Simulation summary

When HfWO4 (space group P4/mmm, no. 123) is calculated with AM05, the E_form is -2.5 eV per atom. We ran vdW-DF-cx on ScB2N3 (space group Fmm2, no. 42) and found that its calculated E_gap is 0.8 eV. We ran SCAN on PtMg2 (space group Fm-3m) (remark: doubtful: it includes the strain energy of another functional's geometry) and found that its E_form is -0.8 eV per atom. Measurements on PtMg2 (I4/mcm) find a formation enthalpy of -195.6 kJ/mol (powder, 298 K, solution calorimetry in tin). When PbSi2CGe2 (space group P3m1, no. 156) (biaxially strained by +1.6% in the (0001) plane, cell otherwise fixed) is calculated with rVV10, the electronic DOS in a window of about ±0.2 eV centered on the Fermi energy is 0.250 states/eV per atom, the E_strained − E_unstrained is 4.838 meV atom⁻¹ and the average in-plane normal stress (+ tensile, − compressive) is 2.534 GPa. We ran DFT-PBEsol on WGeSi (space group Cm, no. 8) (uniaxially strained by +1.6% along [001]) and found that its electronic DOS in a window of about ±0.4 eV centered on the Fermi energy is 0.207 states/eV per atom, its E_strained − E_unstrained is 4.304 meV atom⁻¹ and its uniaxial stress (tension positive) is 5.942 GPa. When ordered Al2Ge0.5Si0.5S5 (space group Pmn2_1, no. 31) (ε_biax = +0.8% in the (001) plane) is calculated with DFT-PBE, the lattice parameter along the a axis is 7.237 angstrom, the lattice parameter b is 10.05 angstrom, the lattice parameter c is 9.743 angstrom, the density is 2.481 g/cm^3, the mean distance to the closest neighbouring atom is 2.232 angstrom and the minimum distance from Al to its nearest neighbors is 2.248 angstrom. When ordered Zr0.5Ti0.5N (space group P4/mmm, no. 123) is calculated with SevenNet-0 (machine-learned potential), the volume is 11 Å³/atom. We ran DFT-PBE on kesterite-type CZTS (uniaxially strained by +1.5% along [100]) and found that its lattice parameter c is 10.88 angstrom, its density is 4.443 g/cm^3, its mean distance to the closest neighbouring atom is 2.347 angstrom, its minimum distance from Zn to its nearest neighbors is 2.370 angstrom, its longest center-to-vertex distance in the Zn coordination polyhedron is 2.372 angstrom and its mean transverse normal strain is -0.560 %. As measured, unstrained Cu2ZnSnS4 (kesterite, I-4) has a = 5.428, c = 10.864 Å (powder, stoichiometric, quenched from 750 C, neutron diffraction) and a density of 4.56 g/cm³. We ran DFT-PBE on ScHfFe4 (space group F-43m) (+3% biaxial strain in the (110) plane) and found that its electronic DOS in a window of about ±0.2 eV centered on the Fermi energy is 0.629 states/eV per atom, its DOS spin polarization near EF is 10.19 % and its maximum atom-resolved spin moment is 1.843 Bohr magnetons. When Cd3BiNAs2 (space group P-6m2, no. 187) (under 3 GPa) is calculated with DFT-r2SCAN, the volume is 25 Å³/atom. We ran DFT-PBEsol on dihafnium nitride (space group P4_2/mnm, no. 136) (ε_biax = +0.75% in the (001) plane) and found that its calculated E_gap is 0.0 eV. We ran DFT-PBE on LiMg (space group P-6m2, no. 187) and found that its density is 1.220 g/cm^3, its mean distance to the closest neighbouring atom is 3.106 angstrom, its lattice parameter along the a axis is 3.113 angstrom, its lattice parameter c is 5.065 angstrom and its mean distance between the magnesium site and the 12 closest atoms is 3.109 angstrom. When ScInAl4N6 (space group Cm, no. 8) (ε_biax = +3% in the (001) plane) is calculated with DFT-PBE, the volume is 12 Å³/atom. We ran DFT-r2SCAN on NbW2Ge3Si3 (space group I4mm, no. 107) and found that its volume is 15 Å³/atom. When ordered Mg0.25Zn0.75O (space group P3m1, no. 156) (ε_biax = +0.5% in the (0001) plane) is calculated with DFT-r2SCAN, the volume is 12 Å³/atom. When WTiN2 (space group P-3m1) is calculated with SevenNet-0 (machine-learned potential), the E_form is -1.0 eV per atom. When ScGaSnO5 (space group P2/m, no. 10) is calculated with DFT-PBE, the E_form is -2.3 eV per atom. We ran EAM (force field) on α-magnesium (ε_biax = -2.4% in the (11-20) plane) and found that its E_strained − E_unstrained is 5.475 meV atom⁻¹ and its average in-plane normal stress (+ tensile, − compressive) is -1.572 GPa. We ran PET-OMat-S (machine-learned potential) on W4AlS8 (space group F-43m) and found that its E_form is -0.7 eV per atom. We ran DFT-PBE on SrInAlO4 (space group R3m, no. 160) (at the lattice parameters of CaInAlO4) and found that its me* is 0.33 m0. We ran DFT-PBE on ScInGa2O6 (space group Cm) (+1% biaxial strain in the (001) plane) and found that its lattice parameter along the a axis is 13.03 angstrom, its lattice parameter b is 3.269 angstrom, its lattice parameter c is 6.101 angstrom, its density is 5.202 g/cm^3, its mean distance to the closest neighbouring atom is 1.957 angstrom and its minimum distance from O to its nearest neighbors is 1.908 angstrom. We ran DFT-PBE on sodium iodide (space group Pm-3m, no. 221) and found that its volume is 34 Å³/atom. Experimentally, NaI (Fm-3m) has a volume of 33.90 Å³/atom (diffraction). We ran DFT (LDA) on baddeleyite (zirconium dioxide) (uniaxially strained by -1% along [001]) and found that its calculated Eg^dir is 3.709 eV. Experiment gives unstrained ZrO2 (monoclinic, P21/c) a smallest direct gap of 5.3 eV (electron energy loss spectroscopy). When cubic antiperovskite Ba3NAs (uniaxially strained by +1% along [111]) is calculated with DFT (LDA), the E_strained − E_unstrained is 0.570 meV atom⁻¹ and the uniaxial stress (tension positive) is 0.604 GPa. We ran MACE-MPA-0 (machine-learned potential) on Ba3ZrSn2O9 (space group P4/mmm, no. 123) and found that its volume is 15 Å³/atom. When FeRu (space group Pm-3m, no. 221) is calculated with DFT-PBEsol (remark: doubtful), the electronic DOS in a window of about ±0.2 eV centered on the Fermi energy is 1.373 states/eV per atom. When ordered InTe0.5Se0.25S0.25 (space group P3m1, no. 156) is calculated with PBE+D3(BJ), the minimum optical phonon frequency ω_min at the Γ point (imaginary modes negative) is 19.47 cm^-1. When Ga2Al2GeO8 (space group C2/m) (+1.2% uniaxial strain along [001]) is calculated with MACE-MPA-0+D3(BJ) (machine-learned potential), the E_strained − E_unstrained is 1.063 meV atom⁻¹ and the uniaxial stress (tension positive) is 2.663 GPa. We ran LAK on SnSi5C6 (space group P3m1, no. 156) and found that its calculated E_gap is 1.5 eV. When ordered ZrSe1.5S0.5 (space group Cm, no. 8) (ε_biax = -0.5% in the (100) plane) is calculated with PBE+D3(BJ), the E_strained − E_unstrained is 0.670 meV atom⁻¹ and the average in-plane normal stress (+ tensile, − compressive) is -0.708 GPa. When ordered Sn0.5Si0.5Ge4C (space group Cm, no. 8) (ε_biax = +0.8% in the (010) plane) is calculated with PET-MAD-S 1.6 (machine-learned potential), the E_strained − E_unstrained is 1.436 meV atom⁻¹ and the average in-plane normal stress (+ tensile, − compressive) is 1.440 GPa. When Ti4C3N (space group R-3m, no. 166) (ε_biax = -0.75% in the (0001) plane) is calculated with DFT-PBE, the out-of-plane strain normal to (0001) is 0.375 %.